TiCrC (R3m)
functional: PBE
elastic constant C44: -12.17 GPa
Drude plasma energy (mean over directions): 3.382 eV
Drude plasma energy (in the basal plane): 3.400 eV
Drude plasma energy (along c): 3.347 eV
resistivity times mean free path, ρλ (mean over directions): 11.43 10⁻¹⁶ Ω m²
resistivity times mean free path, ρλ (in the basal plane): 10.86 10⁻¹⁶ Ω m²

MgSc2ZrO6 (P21/c)
functional: PBE
theoretical band gap: 3.85 eV

Cu2ZnGeTe4 (I-4), +1.6% biaxial strain in the (001) plane
functional: AM05
theoretical band gap: 0.00 eV

Nb3SeI7 (P63mc), at 2 GPa
functional: PBE+D3(BJ)
volume: 28.4 Å³/atom

ZrPCl (P3m1), -0.8% biaxial strain in the (0001) plane
functional: LDA
volume: 21.7 Å³/atom

HfNb4N5 (I4/mmm), at 6 GPa
functional: r²SCAN
density of states within about 0.2 eV of the Fermi level: 0.344 states/eV per atom

Ba2GaSbO6 (P4/mmm), on the lattice of Ba2InSbO6
functional: PBEsol
remark: doubtful
density of states within about 0.2 eV of the Fermi level: 0.035 states/eV per atom

Sb2Se2Te, sheet, +0.8% biaxial strain in its plane
functional: PBEsol
remark: doubtful
ionization energy: 5.46 eV

MnCo (Pm-3m)
functional: LDA
net moment: 1.95 μB/atom

Al4PAs3 (Cm)
functional: PBEsol
energy of formation: -0.46 eV/atom

InGaSeTe, sheet, +2.4% biaxial strain in its plane
functional: PET-MAD-S 1.6 (machine-learned potential)
energy relative to the unstrained cell: 8.294 meV/atom
mean in-plane stress, positive in tension: 1.480 N/m

HfMoCSi (R3m)
functional: LDA
remark: doubtful: it includes the strain energy of another functional's geometry
energy of formation: -0.44 eV/atom

SrZrV2O8 (C2/m)
functional: PBE+U
lattice constant a: 9.002 Å
lattice constant b: 5.827 Å
lattice constant c: 7.424 Å
β of the conventional cell: 90.10 °

BaCaZr2O6 (Cmmm)
functional: PBE+rVV10L
remark: doubtful: it includes the strain energy of another functional's geometry
energy relative to the Amm2 structure: 1.54 meV/atom

NaLiY2S4 (P1), P1 order
functional: PBEsol
remark: doubtful: it relaxed to a cell whose proportions differ from the given one's by over 8%
hole mass (harmonic mean over directions): 1.370 m_e
energy relative to the C2/m order: 30.72 meV/atom

Cr4ZnSiC2 (P-6m2), +0.8% biaxial strain in the (0001) plane
functional: PET-OMAD-S (machine-learned potential)
volume: 10.6 Å³/atom

Co4MgGe (P-6m2)
functional: SevenNet-l3i5 (machine-learned potential)
volume: 12.0 Å³/atom

Li3BiO4 (Pmn2_1)
functional: RPBE
remark: without LO-TO splitting
top optical phonon: 581 cm-1

cubic perovskite CaHfO3 (Pm-3m), at 8 GPa
functional: rVV10
mean electron mass: 0.51 m_e

AlB2N2P (Cm), -1.5% uniaxial strain along [001]
functional: LDA
volume: 11.8 Å³/atom

perovskite RbMnF3 (Pm-3m), -3% biaxial strain in the (001) plane
functional: BLYP+U
largest spin moment on one atom: 4.617 μB

Al2PCl2Br (P2/m)
functional: HSE06
theoretical band gap: 2.72 eV

In5P3As2 (Cm), +2.4% uniaxial strain along [010], other dimensions held
functional: r²SCAN
energy relative to the unstrained cell: 5.305 meV/atom
uniaxial stress, positive in tension: 2.590 GPa

CsNiFeF6 (Imma)
functional: PBE+U
theoretical gap between filled and empty bands at the mesh's k-points, which can be wider than the band gap (0 if under 0.1 eV): 3.22 eV

ScInYN3 (P-3m1)
functional: PBE
hole mass (harmonic mean over directions): 0.427 m_e
shear modulus (Hill average): 107.1 GPa
Young's modulus (Hill average): 265.5 GPa
elastic constant C11: 330.6 GPa
elastic constant C12: 97.91 GPa

GeS (R3m)
functional: r2SCAN+rVV10
volume: 20.4 Å³/atom
measured: GeS (Pnma): volume 20.48 Å³/atom (diffraction)

ZrN (F-43m), on the lattice of NbN
functional: PBE
remark: without LO-TO splitting
top optical phonon: 582 cm-1

cubic Laves phase CaPd2
functional: PBE
Poisson's ratio (Hill average): 0.323
longitudinal speed of sound in a polycrystal: 4.452 km/s
transverse speed of sound in a polycrystal: 2.276 km/s
elastic Debye temperature: 282.9 K

ScNbPb2F6 (Amm2)
functional: r2SCAN+rVV10
remark: doubtful
density of states within about 0.2 eV of the Fermi level: 0.370 states/eV per atom

Ta2HfC3 (Immm)
functional: LAK
remark: doubtful: it includes the strain energy of another functional's geometry
energy of formation: -0.84 eV/atom

LuY2N3 (P-3m1)
functional: MACE-MPA-0 (machine-learned potential)
elastic constant C44: 120.8 GPa
Poisson's ratio (Hill average): 0.192
longitudinal speed of sound in a polycrystal: 6.536 km/s
transverse speed of sound in a polycrystal: 4.036 km/s
elastic Debye temperature: 545.1 K

Ga4Al2N3As3 (P3m1)
functional: SevenNet-l3i5 (machine-learned potential)
elastic constant C44: 27.52 GPa